| Formula | Space group | Case | Theory | Remark | E$_{vac}$ − E$_{CBM}$ [eV] | experimental value |
|---|---|---|---|---|---|---|
| trigonal C$_2$GeSi$_2$Sn | #156 | (11$\bar{2}$0) face, 7.1-Å-thick slab | GGA-PBE | - | 4.20 | - |
| 2H-GaP | - | (10$\bar{1}$0) face, 13.4-Å-thick slab | HSE06@PBE | - | 3.60 | GaP (F-43m): electron affinity = 4 eV (300 K) |
| rhombohedral AlGaO$_3$ | #148 | (0001) face, 8.8-Å-thick slab | HSE06@PBE | - | 2.43 | - |
| S$_2$Sn | - | neutral S antisite on the Sn site (SSn) in a sheet, 36 atoms per supercell | HSE06 hybrid DFT | - | 5.09 | - |
| rhombohedral GaInS$_3$ | #155 | (10$\bar{1}$0) face, 3.7-Å-thick slab | GGA-PBEsol | - | 4.41 | - |
| wurtzite AlSb | #186 | (11$\bar{2}$0) face, 8.7-Å-thick slab | GGA-PBEsol | - | 3.86 | AlSb (zincblende, F-43m): electron affinity = 3.65 eV |
| AlGa2As3 | P3m1 | (11-20) surface, 6.0 Å film | GGA-PBEsol | - | 4.96 | - |
| γ-AlLiO$_2$ | - | (0 0 1) face, 9.4-Å-thick slab | revTPSS | - | 2.31 | - |
| monoclinic BiSb$_3$Sn$_2$Te$_8$ | #8 | two-dimensional (2D) nanosheet, 1-layer slab | HSE06@PBE | - | 4.08 | - |
| tetragonal ILiO$_4$ | #88 | two-dimensional (2D) nanosheet, N = 5 layers | PBE0@PBE | - | 5.82 | - |
| alpha-GeSe | - | two-dimensional (2D) nanosheet, N = 3 layers | HSE06@PBE | - | 3.49 | GeSe (Pnma): electron affinity = 4.27 eV (ionisation energy less the band gap) |
| rhombohedral B$_4$N$_3$P | #166 | two-dimensional (2D) nanosheet, N = 3 layers | HSE06@PBE | doubtful | 2.66 | - |